Calculated properties

Calculations on ZrHgTe (P4/nmm) with r2SCAN+rVV10 yield a volume of 23.5 Å³ per atom.
Calculations on AlLuC (Cmcm) with r2SCAN+rVV10 yield a volume of 15.2 Å³ per atom.
With r²SCAN, we obtain for AlNb3Zr2 (R-3m) a volume of 19.6 Å³ per atom.
With r²SCAN, we obtain for AlZn3 (Pm-3m) a volume of 14.9 Å³ per atom.
With r2SCAN+rVV10, we obtain for GaHgBSe4 (Pc) a volume of 23.1 Å³ per atom.
Calculations on Al6Au2Si (P-62m) with GGA-PBEsol yield a volume of 16.6 Å³ per atom.
With r2SCAN+rVV10, we obtain for ScLiRb2Cl6 (Fm-3m) a volume of 25.0 Å³ per atom.
Calculations on AlHf3N (Cmcm) with r²SCAN yield a volume of 16.6 Å³ per atom.
With r2SCAN+rVV10, we obtain for Li3Be2I7 (C2/m) a volume of 31.3 Å³ per atom.
Calculations on InNi2Tm (P6_3/mmc) (no spin) with r²SCAN yield a volume of 16.9 Å³ per atom.
With r²SCAN, we obtain for Bi4Ti3Ba (Fmmm) a volume of 26.6 Å³ per atom.
Calculations on Zr5C3S (P6_3mc) with r²SCAN yield a volume of 15.6 Å³ per atom.
With r²SCAN, we obtain for AlNiYb (P-62m) a volume of 17.5 Å³ per atom.
With r2SCAN+rVV10, we obtain for PbSrCs2F6 (I4/m) a volume of 21.4 Å³ per atom.
With r²SCAN, we obtain for Na3Al3(BO3)4 (F-43c) a volume of 14.4 Å³ per atom.
With r2SCAN+rVV10, we obtain for NbSr2O3N (Cc) a volume of 14.8 Å³ per atom.
Calculations on AgPd2S3 (P-3m1) with r²SCAN yield a volume of 18.4 Å³ per atom.
Calculations on Ge5Te2I2 (P-3m1) with r2SCAN+rVV10 yield a volume of 30.6 Å³ per atom.
With r²SCAN, we obtain for MgLuCsS3 (Cmcm) a volume of 27.7 Å³ per atom.
Calculations on β1-Cu3Al (Fm-3m) with r²SCAN yield a volume of 12.1 Å³ per atom.
In the lab, KNb5O13 (Pbcm) shows a volume of 13.42 Å³/atom (150 K, diffraction). Calculations on KNb5O13 (Pbcm) with r²SCAN yield a volume of 13.6 Å³ per atom.
With r²SCAN, we obtain for Pd4RbSi4 (I4/m) a volume of 18.2 Å³ per atom.
With r2SCAN+rVV10, we obtain for In2NaCl3 (Cmmm) a volume of 26.6 Å³ per atom.
With r²SCAN, we obtain for LaTc4Ge2 (Cmmm) a volume of 17.9 Å³ per atom.